Simulation summary

According to DFT-LDA, WCrCN (space group P3m1, trigonal) (remark: doubtful: it includes the strain energy of another functional's geometry) has a ΔEf of -0.62 eV atom⁻¹.
At the GW (G0W0@PBE) level, PtHfS2Se2 (space group Pm, monoclinic) (-2% axial strain in the [010] direction) shows a computed energy gap of 1.06 eV.
According to HSEsol, ScGe2SbTe5 (space group P3m1) (+1.5% biaxial strain in the (0001) plane, other dimensions held) has a computed lowest direct band-gap energy E_dir of 0.724 eV.
In experiments on SiO2 (amorphous), the electron mass is 0.5 m_e (film, tunnelling effective mass, thermally grown thin oxide, Fowler-Nordheim tunnelling). According to DFT-LDA, stishovite (SiO2) (applied [001]–[110] shear of +4.5%) has an electron effective mass of 0.46 m0.
Experiment gives unstrained SnS2 (P-3m1) a smallest direct gap of 2.88 eV (optical measurement). According to GGA-PBEsol, SnS2 (space group Fd-3m, cubic) (biaxially strained by +1% in the (001) plane) has a computed lowest direct band-gap energy E_dir of 1.018 eV.
According to r²SCAN, Pb8S7Se (space group P2/m, monoclinic) (biaxially strained by -0.75% in the (001) plane) has an a-axis lattice constant of 7.295 angstrom, a b of 4.212 angstrom, a unit-cell parameter c of 14.17 angstrom, a density ρ of 7.590 g/cc, a mean NN distance of 2.982 angstrom and a minimum first-shell coordination distance d_min of S of 2.971 angstrom.
At the DFT-LDA level, Fe2Mn (space group P-3m1, trigonal) shows a density of states N(E) averaged over approximately EF ± 0.2 eV of 1.580 states/eV per atom and a mean Fermi velocity ⟨vF⟩ of 3.060 10⁵ m/s.
In experiments on WNiO4 (P2/c), the volume is 10.65 Å³/atom (diffraction). According to GGA-PBE, wolframite WNiO4 (antiferromagnetic order between adjacent (001) planes) has an average volume per atom of 10.9 Å³ per atom.